Computed values

Task: estimate the PBEsol result for a (110)-oriented film of RbK4F5 (approximately 11 Å thick, {321} in cubic notation, with cesium replacing the outermost potassium).
Answer: EA 0.85 eV

Task: estimate the WC result for K2Sc2TeSeS2 (space group Cm, No. 8).
Answer: formation energy per atom -1.73 eV per atom

Task: estimate the DD-RSH-CAM result for a neutral Al-on-Se antisite in CuAlSe2 (space group P42/m) (32-atom cell).
Answer: calculated energy of the lowest unoccupied state relative to the highest occupied state 1.472 eV, total spin magnetic moment of the cell 1 Bohr magnetons and largest atomic spin magnetic moment 0.093 Bohr magnetons

Task: estimate the PBEsol result for Ag_{Pt} (14-fold site) in Pt3NiAl4 (space group P4/mmm, No. 123) (substitution level 1/12).
Answer: energy of substitution 1.39 eV

Q: What does PBEsol give for Ta4ZnGaC2 (space group P-6m2, No. 187)?
A: The elastic tensor component C33 is 301.5 GPa, the elastic tensor component C44 is 131.9 GPa, the Poisson's ratio (Voigt–Reuss–Hill average) is 0.254, the polycrystalline longitudinal sound velocity is 5.231 km/s, the aggregate shear-wave velocity VS is 3.005 km/s and the θD from elastic constants is 412.0 K.

Task: estimate the HSEsol result for Ba2Sr3Pd (space group Immm, No. 71).
Answer: calculated Eg 0.00 eV

In experiments on undoped CsAgPSe3 (P21/c), the band gap is 2.55 eV (powder, 295 K, diffuse reflectance).
Q: What does HSE06 give for Sb_{P} in CsAgPSe3 (space group P2_1/c, No. 14) (substitution level 1/4)?
A: The calculated width of the largest electronic gap close to EF is 2.130 eV and the calculated energy of the lowest unoccupied state relative to the highest occupied state is 2.130 eV.

Task: estimate the HSE06 result for CaBi2ZrO6 (space group R3, No. 146).
Answer: calculated width of the largest electronic gap close to EF 4.418 eV and calculated energy of the lowest unoccupied state relative to the highest occupied state 4.418 eV

Q: What does HSE06 give for a (001) slab of Sr5Ca2 (space group C2/m, No. 12) (9.1 Å thick)?
A: The calculated Eg is 0.00 eV.

Task: estimate the SCAN+rVV10 result for neutral V_{Cu} (next to 2 Ag, 5 Al and 5 Cu) in AgCu2Al5 (space group Cm, No. 8) (24-site supercell).
Answer: D(E) averaged from about 0.4 eV below to about 0.4 eV above EF 0.292 states/eV per atom

Q: What does HSE06 give for Ca substituting for Rh in Ti2Rh (space group I4/mmm) (1 in 9)?
A: The energy of substitution is 5.64 eV.

Q: What does r2SCAN give for neutral V_{Pt} in FePtPd2 (space group P4/mmm, No. 123) (32-site supercell)?
A: The D(E) averaged from about 0.4 eV below to about 0.4 eV above EF is 0.738 states/eV per atom, the spin polarization ratio near the Fermi energy is -41.89 %, the total spin magnetic moment of the cell is 36.25 Bohr magnetons and the largest atomic spin magnetic moment is 3.518 Bohr magnetons.

Q: What does vdW-DF3-opt2 give for Ge_{Sb} in ZrPd2Sb (space group P6_3/mmc, No. 194) (substitution level 1/8)?
A: The energy of substitution is -0.07 eV.

Task: estimate the PET-MAD-S 1.6 (machine-learned potential) result for Sc5CuSe8 (space group F-43m).
Answer: volume 24.4 Å³/atom

Q: What does r2SCAN give for Ge substituting for Ga in CuGaO2 (space group Pna21) (1 in 8)?
A: The length of lattice vector a is 5.368 Å, the lattice parameter b is 6.547 Å, the unit cell dimension c is 5.383 Å, the average distance from the impurity site to the 4 nearest atoms is 1.780 Å and the relative change in volume per atom is 0.444 %.

Q: What does r2SCAN give for a neutral Al-on-P antisite (site 3 of 7) in In4Ga2AlP7 (space group Cm) (42-atom cell, from the pure elements)?
A: The formation energy is 3.09 eV.

Task: estimate the r2SCAN result for the (100) surface of Rb2N3I (space group P4/mbm) (6.2 Å film).
Answer: surface energy 0.18 J/m2

Q: What does r²SCAN+rVV10 give for neutral C_{i} in Sc3CoAl3Sn2 (space group P31m, No. 157) (27-atom cell, μi = μi(pure element))?
A: The formation energy is 0.51 eV.

Task: estimate the HSEsol+SOC result for the (100) surface of Ta3WMo2 (space group Cmmm) (9.2 Å film).
Answer: vacuum work function 4.94 eV

Q: What does r2SCAN give for a neutral Si vacancy (4-fold site) in HfTiNi2Si2 (space group R3m) (24-atom cell)?
A: The average outward displacement of the defect's nearest neighbors is 0.070 Å and the largest displacement of a host atom is 0.101 Å.

Q: What does HSE06 give for a (010) slab of La2AlSi (space group Amm2, No. 38) (11.2 Å thick)?
A: The calculated Eg is 0.00 eV.

Q: What does BLYP+D3 give for neutral V_{Mg} (site 1 of 2) in Mg3CdZn2O6 (space group C222, No. 21) (48-site supercell)?
A: The total spin magnetic moment of the cell is 2 Bohr magnetons and the largest atomic spin magnetic moment is 0.386 Bohr magnetons.

Q: What does r2SCAN give for a neutral Te-on-In antisite in a sheet of InSb2Te4 (28-atom cell)?
A: The D(E) averaged from about 0.4 eV below to about 0.4 eV above EF is 0.349 states/eV per atom.

Task: estimate the r²SCAN+rVV10+SOC result for a (100) slab of V3W3Mo2 (space group Immm, No. 71) (4.6 Å thick).
Answer: surface energy 3.96 J/m2

Q: What does r2SCAN give for a neutral Sb interstitial in In4Ga2As3Sb3 (space group P3m1) (36-atom cell, from the pure elements)?
A: The formation energy is 1.90 eV.

Q: What does PBEsol give for a (11-20)-oriented film of NbInS2 (≈8 Å thick, Nb → Sb substitution at the outermost Nb sites)?
A: The vacuum work function is 4.60 eV.

Q: What does PBEsol give for CuPdCo8Ni (space group Cm, No. 8)?
A: The D(E) averaged from about 0.4 eV below to about 0.4 eV above EF is 1.026 states/eV per atom, the spin polarization ratio near the Fermi energy is -64.22 %, the largest atomic spin magnetic moment is 1.728 Bohr magnetons and the ΔH_mix relative to Pd2Co8Ni (C2/m) and Cu2Co8Ni (C2/m) is -2.553 meV per atom.

Task: estimate the PBEsol result for Ca2BiAsO6 (space group Cmc2_1, No. 36).
Answer: K0 72 GPa

Q: What does r2SCAN give for MnGa3 (space group P4_2/mnm, No. 136)?
A: The calculated Eg is 0.29 eV.

Task: estimate the r²SCAN+SOC result for a neutral In interstitial in InBi4Se7 (space group P-3m1) (36-atom cell).
Answer: D(E) averaged from about 0.4 eV below to about 0.4 eV above EF 0.283 states/eV per atom

Task: estimate the GAM result for the (10-10) surface of La2PtAs2 (space group P63/mmc) (3.8 Å film) (remark: doubtful: it includes the strain energy of another functional's geometry).
Answer: surface energy 0.79 J/m2

Q: What does mBEEF give for YScVAsO8 (space group I-4m2, No. 119)?
A: The electron effective mass is 2.46 mₑ.